DFT results

tetragonal C<sub>2</sub>Mn<sub>5</sub>ScSn<sub>2</sub> (I4/mmm) by PET-OMat-S (machine-learned potential) → volume 13.2 Å³ per atom
2H-gallium arsenide, -2.4% (0001) biaxial strain by GFN1-xTB (tight binding) → volume 23.2 Å³ per atom; vs expt.: unstrained GaAs (F-43m): volume = 22.59 Å³/atom (diffraction)
tetragonal ordered Hf<sub>0.5</sub>Zr<sub>0.5</sub>O<sub>2</sub> (P4/mmm) by SevenNet-l3i5 (machine-learned potential) → volume 11.1 Å³ per atom
RuTaO4 (Cmmm), at 15 GPa by DFT-PBEsol → volume 10.5 Å³ per atom
zinc-blende germanium carbide (F-43m), -1% (001) biaxial strain by DFT-r2SCAN → volume 11.8 Å³ per atom
PbTiO3 (Amm2) by PBEsol+U → volume 12.3 Å³ per atom; vs expt.: PbTiO3 (P4mm): volume = 12.62 Å³/atom (298 K, diffraction)
monoclinic HfMoO<sub>5</sub> (Pm) by PET-OMat-S+D3(BJ) (machine-learned potential) → volume 13.6 Å³ per atom
tetragonal ZrSe<sub>2</sub> (zirconium diselenide) (P4<sub>2</sub>/nmc) by PET-OMAD-S (machine-learned potential) → volume 23.3 Å³ per atom
Ge2BiSbSe5 (R3m) by rev-vdW-DF2 → volume 26.3 Å³ per atom
InAlN2 (Cm), +3.6% uniaxial strain along [010] by DFT-r2SCAN → volume 13.0 Å³ per atom
cubic Zn<sub>3</sub>Sb<sub>2</sub> (trizinc diantimonide) (Pn-3m), at p = 4 GPa by PET-OMat-S (machine-learned potential) → volume 24.3 Å³ per atom
NbMnCoAl (F-43m) by MACE-MPA-0 (machine-learned potential) → volume 13.3 Å³ per atom
rhombohedral C<sub>5</sub>Ti<sub>4</sub>V (R-3m) by DFT-PBEsol → volume 9.6 Å³ per atom
C<sub>2</sub>Ti<sub>3</sub> MXene (P6<sub>3</sub>/mmc) by MACE-MPA-0 (machine-learned potential) → volume 12.6 Å³ per atom
hexagonal HfN<sub>4</sub>Nb<sub>2</sub>Ta (P-6m2), P-6m2 configuration, 20% heteroatomic pairs by DFT-r2SCAN → volume 10.9 Å³ per atom
orthorhombic ordered Zr<sub>0.25</sub>Ti<sub>0.75</sub>O<sub>2</sub> (C222) by SevenNet-l3i5+D3(BJ) (machine-learned potential) → volume 12.3 Å³ per atom
MoSSe (P3m1) by vdW-DF-C09 → volume 18.9 Å³ per atom
rhombohedral Ga<sub>2</sub>NP (R3m) by DFT (LDA) → volume 15.3 Å³ per atom
tetragonal ordered Mg<sub>0.5</sub>Zn<sub>0.5</sub>O (P4/mmm) by DFT-r2SCAN → volume 9.5 Å³ per atom
orthorhombic Ag<sub>3</sub>Cu<sub>3</sub>Sn<sub>2</sub> (Amm2) by PET-OMat-S (machine-learned potential) → volume 17.2 Å³ per atom
rhombohedral Bi<sub>2</sub>Te<sub>3</sub> (bismuth telluride) (R-3m) by PBE+D3(BJ) → volume 33.6 Å³ per atom; vs expt.: volume = 33.95 Å³/atom (diffraction)
cubic AuBr<sub>6</sub>InRb<sub>2</sub> (Fm-3m) by WC → volume 32.4 Å³ per atom
hexagonal AgBaBi (P6<sub>3</sub>/mmc) by optB88-vdW → volume 34.3 Å³ per atom; vs expt.: volume = 32.17 Å³/atom (293 K, diffraction)
Sr3ZrHfTiO9 (Amm2), at 3 GPa by rev-vdW-DF2 → volume 13.3 Å³ per atom